InGaPAs (P3m1) by GFN1-xTB (tight binding) -> mean atomic volume 24.4 Å^3/atom
Ge2BiSbTe5 (P1) by GGA-PBEsol -> lattice constant a 6.046 angstrom, lattice parameter b 7.349 angstrom, cell length c 7.389 angstrom, mass per unit volume 6.755 g cm⁻³, mean nearest-neighbour (NN) spacing 2.854 angstrom
tetragonal SrMnSO₂ (P4/mmm, #123) by GGA-PBE (remark: doubtful: it includes the strain energy of another functional's geometry) -> formation enthalpy -1.59 eV per atom
orthorhombic CsPbBr₃, +1.2% (001) biaxial strain by GGA-PBEsol -> lattice constant a 9.793 angstrom, lattice parameter b 4.597 angstrom, cell length c 16.48 angstrom, mass per unit volume 5.191 g cm⁻³, mean nearest-neighbour (NN) spacing 3.092 angstrom, distance from bromine to the closest atom in its first coordination shell 2.855 angstrom; vs lab value: CsPbBr3 (perovskite, Pnma): a = 5.874 Å (on the paper's own axes); unstrained CsPbBr3 (orthorhombic, Pnma): density = 4.87 g/cm³ (300 K)
cubic perovskite MgZrO₃ by TPSS -> effective mass of electrons 0.24 mₑ
antiperovskite ZnCNi₃ by r2SCAN meta-GGA -> average DOS within approximately ±0.2 eV of the Fermi level 0.790 states/eV per atom
Sr3VMnO8 (R3m) by SevenNet-0 (machine-learned potential) -> mean atomic volume 14.6 Å^3/atom
TeI, two-dimensional structure, +1.5% in-plane biaxial strain by PBE+D3 -> ionisation energy 5.11 eV
L11 NiCu (R3̄m, #166), +1% (0001) biaxial strain by GGA-PBEsol -> lattice strain Δd/d0 of the (0001) planes -0.645 %
TiO2-II (Pbcn), +1.6% uniaxial strain along [001] by GFN1-xTB (tight binding) -> total energy per atom referenced to zero strain 1.628 meV atom⁻¹, uniaxial stress σ (positive in tension) 3.513 GPa
tetragonal LiFeF₄ (I4₁/amd, #141) by GGA-PBE (remark: not the ground state) -> lattice constant a 6.385 angstrom, cell length c 6.901 angstrom, mass per unit volume 3.276 g cm⁻³, mean nearest-neighbour (NN) spacing 1.868 angstrom, distance from fluorine to the closest atom in its first coordination shell 1.863 angstrom, maximum first-shell F–neighbour separation r_max 1.898 angstrom
GaSb by MS2 -> calculated bandgap 0.43 eV; vs lab value: band gap = 0.7 eV (cubic, 300 K)
tetragonal In₂PN (P4/mmm, #123) by PET-OMat-S (machine-learned potential) -> mean atomic volume 17.3 Å^3/atom
orthorhombic NiMn (Amm2, #38) by r2SCAN+rVV10 -> net spin moment 0.00 Bohr magnetons per atom
rhombohedral GaInO₃ (R3c, #161) by GGA-PBEsol -> mean atomic volume 11.1 Å^3/atom; vs lab value: GaInO3 (P63/mmc): volume = 11.42 Å³/atom (diffraction)
tetragonal CaCuPbO₄ (I4mm, #107) by GGA-PBEsol -> formation enthalpy -1.38 eV per atom
trigonal Cd₂AsI (P3m1, #156) by SevenNet-0 (machine-learned potential) -> softest optical mode frequency at q = 0 (negative if unstable) 28.91 cm-1
tetragonal VNbC₂ (P4/mmm, #123) by GGA-PBE -> mean atomic volume 10.3 Å^3/atom
orthorhombic In₃GaAs₄ (Amm2, #38), under an applied pressure of 8 GPa by MACE-MPA-0 (machine-learned potential) -> mean atomic volume 25.2 Å^3/atom
vacancy-ordered double perovskite Cs₂PbCl₆ by r2SCAN meta-GGA -> mass per unit volume 3.886 g cm⁻³, mean nearest-neighbour (NN) spacing 2.810 angstrom, lattice constant a 10.54 angstrom, ⟨dNN⟩ (Pb site, 6-fold coordination) 2.548 angstrom; vs lab value: a = 10.42 Å (K2PtCl6 type)
monoclinic Ga₃AlAs₃Sb (Pm, #6) by PET-OMat-S (machine-learned potential) (remark: without LO-TO splitting) -> highest Γ-point phonon frequency 340 cm-1
CaEuAl8 (Cmmm) by GGA-PBE -> mass per unit volume 3.202 g cm⁻³, mean nearest-neighbour (NN) spacing 2.745 angstrom, lattice constant a 6.149 angstrom, lattice parameter b 11.26 angstrom, cell length c 6.112 angstrom, ⟨dNN⟩ (Ca site, 16-fold coordination) 3.437 angstrom
hexagonal KLiCoF₄ (P6₃, #173) by PBE+U -> largest local spin magnetic moment μ_spin 2.750 μB
orthorhombic Zn₅S₃SeTe (Imm2, #44), -1.5% (001) biaxial strain by BLYP -> calculated smallest direct gap 1.093 eV